At the DFT-r2SCAN level, Y2Ag2Te (P-6m2, No. 187) shows a volume per atom of 26.6 A^3/atom.
According to DFT (LDA), ordered Zr0.5Ti1.5NS (P3m1, No. 156) has a volume per atom of 12.2 A^3/atom.
According to PET-MAD-S 1.6+D3(BJ) (machine-learned potential), greenockite (cadmium sulfide) has a volume per atom of 25.0 A^3/atom. Experimentally, it has a volume of 25.12 Å³/atom (diffraction).
At the SCAN+rVV10 level, tungsten dichloride dioxide (WO2Cl2) (Cmcm, No. 63) shows a volume per atom of 20.4 A^3/atom.
At the DFT-PBEsol level, CaMo2O5 (P21/m, No. 11) (remark: doubtful: it relaxed to a cell whose proportions differ from the given one's by over 8%) shows a volume per atom of 12.7 A^3/atom.
According to SevenNet-0 (machine-learned potential), HfTaNbC3 (Imm2, No. 44) has a volume per atom of 11.7 A^3/atom.
According to DFT-r2SCAN, cubic thallium hexafluorosilicate (Fm-3m, No. 225) has a volume per atom of 16.6 A^3/atom.
According to DFT-r2SCAN, BaSe2S (Cc, No. 9) (remark: doubtful: it relaxed to a cell whose proportions differ from the given one's by over 8%) has a volume per atom of 33.9 A^3/atom.